{"compound": "VMg₂O₃", "space_group": "Immm", "system": "substitutional N on the O site (site 2 of 2), 1 out of 18", "method": "r2SCAN", "remark": "doubtful", "net spin magnetisation per cell [μB]": 0.002, "largest on-site spin moment [μB]": 2.282}
{"compound": "Sr2AuP", "space_group": "R3m", "method": "PBEsol", "remark": "doubtful: it relaxed to a cell whose proportions differ from the given one's by over 8%", "mean atomic volume [Å^3/atom]": 30.5}
{"compound": "GaIn₄As₃Sb₂", "space_group": "Cm", "method": "HSE06", "remark": "doubtful: it includes the strain energy of another functional's geometry", "ΔHf [eV per atom]": -0.29}
{"compound": "Sb₂SSe₂", "space_group": "R3m", "system": "substitutional Br on the S site, 1 out of 7", "method": "HSE06+D3(BJ)", "calculated maximum bandgap in the neighbourhood of the Fermi energy [eV]": 0.558, "calculated energy separation between the highest filled and lowest empty states [eV]": 0.000, "experiment": "Sb2SSe2 (alloy, Pnma): band gap 1.25 eV (nanostructure, optical absorption)"}
{"compound": "Bi2Te3-type In₂Te₃", "system": "substitutional Ge on the Te site (6-fold site), 1 out of 21", "method": "BEEF-vdW", "density of states N(E) averaged over approximately EF ± 0.4 eV [states/eV per atom]": 0.496}
{"compound": "YRuSn3", "space_group": "I4mm", "method": "HSE06", "calculated VBM–CBM gap [eV]": 0.00}
{"compound": "SrPdAg4", "space_group": "P-6m2", "system": "neutral O interstitial, 36-atom cell", "method": "HSE06", "remark": "doubtful", "density of states N(E) averaged over approximately EF ± 0.4 eV [states/eV per atom]": 0.212}
{"compound": "TiHf₂Mg₃N₆", "space_group": "C2/m", "method": "MACE-MPA-0 (machine-learned potential)", "remark": "without LO-TO splitting", "top zone-centre optical mode [cm-1]": 636}
{"compound": "AlB2-type VB2", "space_group": "P6/mmm", "method": "PBEsol", "lattice constant a [Å]": 2.981, "lattice parameter c [Å]": 2.988, "experiment": "a = 3, c = 3.1 Å (hexagonal)"}
{"compound": "PdRuP", "space_group": "F4̄3m", "method": "optB88-vdW", "mean atomic volume [Å^3/atom]": 14.8}
{"compound": "Au₃Zr", "space_group": "Pmmn", "system": "(100) face, t_film = 12.0 Å", "method": "HSE06", "workfunction [eV]": 4.67}
{"compound": "Ga₂Ba₃Si₄", "space_group": "C2/m", "method": "r2SCAN", "lattice constant a [Å]": 12.60, "b-axis length [Å]": 4.199, "lattice parameter c [Å]": 8.877, "volumetric mass density [g/cm³]": 4.696, "average nearest-neighbour interatomic distance [Å]": 2.757, "β angle of the conventional unit cell [°]": 90.48}
{"compound": "GaBiSe₃", "space_group": "P1̄", "method": "HSE06", "calculated maximum bandgap in the neighbourhood of the Fermi energy [eV]": 0.992, "calculated energy separation between the highest filled and lowest empty states [eV]": 0.992}
{"compound": "Sn₂CuNiPd₄", "space_group": "Pmmm", "method": "rVV10", "density of states N(E) averaged over approximately EF ± 0.4 eV [states/eV per atom]": 0.408}
{"compound": "Ga₂In₂STe₅", "space_group": "Cm", "system": "(010) face, t_film = 4.2 Å", "method": "HSE06", "E_vac − E_VBM [eV]": 6.09}
{"compound": "GaCu₂Mn", "space_group": "Fm3̄m", "method": "PBEsol", "mean atomic volume [Å^3/atom]": 12.4}
{"compound": "Ti₄BaO₆", "space_group": "P4/mmm", "method": "HSE06", "density of states N(E) averaged over approximately EF ± 0.4 eV [states/eV per atom]": 0.283}
{"compound": "tetragonal Ta₅Si₃", "method": "r2SCAN", "density of states N(E) averaged over approximately EF ± 0.4 eV [states/eV per atom]": 0.350}
{"compound": "InPd₂Sb", "space_group": "P6̄m2", "system": "substitutional Bi on the Sb site, 1 out of 8", "method": "LDA", "density of states N(E) averaged over approximately EF ± 0.4 eV [states/eV per atom]": 0.489}
{"compound": "MgPb2HgSe4", "space_group": "I-42m", "method": "PET-OMat-S (machine-learned potential)", "ω_max(Γ) of the simulation cell [cm-1]": 236.7}
{"compound": "Au8Ga2Sb", "space_group": "P-1", "method": "PBEsol", "density of states N(E) averaged over approximately EF ± 0.4 eV [states/eV per atom]": 0.292}
{"compound": "Ag₄Pt₅", "space_group": "I4/mmm", "method": "WC", "density of states N(E) averaged over approximately EF ± 0.4 eV [states/eV per atom]": 0.788}
{"compound": "Ga₂ScLa", "space_group": "P4/mmm", "system": "substitutional Hf on the La site, 1 out of 8", "method": "r2SCAN", "lattice constant a [Å]": 3.524, "lattice parameter c [Å]": 7.070, "average of the 14 shortest interatomic distances from the doping site [Å]": 3.285, "relative change in volume per atom [%]": -2.218}
{"compound": "beta-Mn-type Al₂Mo₃C", "system": "substitutional Na on the Mo site, 1 out of 12", "method": "HSE06", "density of states N(E) averaged over approximately EF ± 0.4 eV [states/eV per atom]": 0.359}